r2SCAN+rVV10 gives Rb2Pt3Te4 [Fmmm] an E_f of -0.67 eV per atom. DFT (r2SCAN) predicts that VO(AsO4) [Pnma] has an E_f of -1.86 eV per atom. DFT (r2SCAN) gives Pt5PbSi [P4/mmm, no. 123] an E_f of -0.42 eV per atom. vdW-DF-cx predicts that ScOI [Pmmn, no. 59] has an E_f of -2.63 eV per atom. r2SCAN+rVV10 gives CsCuBr2 [P4/nmm, no. 129] an E_f of -1.17 eV per atom. r2SCAN+rVV10 gives Cs2AgIrF6 [Fm-3m, no. 225] an E_f of -2.20 eV per atom. vdW-DF-cx gives Bi4Te2S [R-3m] an E_f of -0.21 eV per atom. DFT (r2SCAN) gives B2O3-II an E_f of -2.53 eV per atom. Experiment gives B2O3 (phase not stated) a formation enthalpy of -1273 kJ/mol (298 K). DFT (r2SCAN) predicts that SrPdGa3 [Cmcm, no. 63] has an E_f of -0.66 eV per atom. DFT (r2SCAN) gives PON [P1, no. 1] an E_f of -1.26 eV per atom. Experiment gives PON (alloy, I-42d) a formation enthalpy of -371.7 kJ/mol (298 K, high-temperature solution calorimetry in sodium molybdate melt). optB86b-vdW gives rhombohedral InSe an E_f of -0.48 eV per atom. As measured, it has a formation enthalpy of -118 kJ/mol (rhombohedral, 298 K). DFT (r2SCAN) gives ScTaO4 [C2/m] an E_f of -3.45 eV per atom. DFT (r2SCAN) gives Nd3LuN4 [P4/mmm, no. 123] an E_f of -1.65 eV per atom. r2SCAN+rVV10 predicts that BiCr3S6 [C2/m] has an E_f of -0.88 eV per atom. r2SCAN+rVV10 gives Bi2MgSe4 [I-4m2, no. 119] an E_f of -0.59 eV per atom. r2SCAN+rVV10 predicts that CsHSO4 [P2_1/m, no. 11] has an E_f of -1.71 eV per atom. When CsHSO4 (P21/c) is measured, the formation enthalpy is -274 kcal/mol (298 K). r2SCAN+rVV10 gives GeCl2 [Pnma, no. 62] an E_f of -0.93 eV per atom. r2SCAN+rVV10 gives InGaHfS5 [P-3m1] an E_f of -1.15 eV per atom. r2SCAN+rVV10 predicts that Cs2YInCl6 [Fm-3m, no. 225] has an E_f of -2.24 eV per atom. DFT-PBEsol predicts that ThPtP [P-6m2, no. 187] has an E_f of -1.41 eV per atom. DFT (r2SCAN) gives NiPtInSb [P3m1, no. 156] an E_f of -0.42 eV per atom. DFT-PBE gives LaMg2Cd [Fm-3m] an E_f of -0.19 eV per atom. DFT (r2SCAN) gives Sr2Cd3O5 [R3m, no. 160] an E_f of -1.86 eV per atom. optB86b-vdW gives YTeSe [P4/nmm, no. 129] an E_f of -1.41 eV per atom. DFT (r2SCAN) gives BaGa2AsH2 [Cm, no. 8] an E_f of -0.53 eV per atom. r2SCAN+rVV10 gives RbNi2Se3 [R-3m] an E_f of -0.64 eV per atom. DFT (r2SCAN) predicts that Mg2Pd [I4/mcm] has an E_f of -0.52 eV per atom. DFT (r2SCAN) gives La2C2H [C2/c] an E_f of -0.47 eV per atom. DFT (r2SCAN) gives CsCuMgS2 [I-4m2, no. 119] an E_f of -1.22 eV per atom. r2SCAN+rVV10 predicts that CaHgCl4 [P2/c, no. 13] has an E_f of -1.79 eV per atom. DFT (r2SCAN) predicts that Na5HfNb3O12 [P3, no. 143] has an E_f of -2.72 eV per atom. DFT (r2SCAN) predicts that LaAuOTe [P4/nmm, no. 129] has an E_f of -1.99 eV per atom.